Benchmark for K2Zr3OF12 (R-3m)

Volume
- experiment: 13.69 Å³/atom (diffraction)
- calculated, DFT (r2SCAN): 13.63 Å³/atom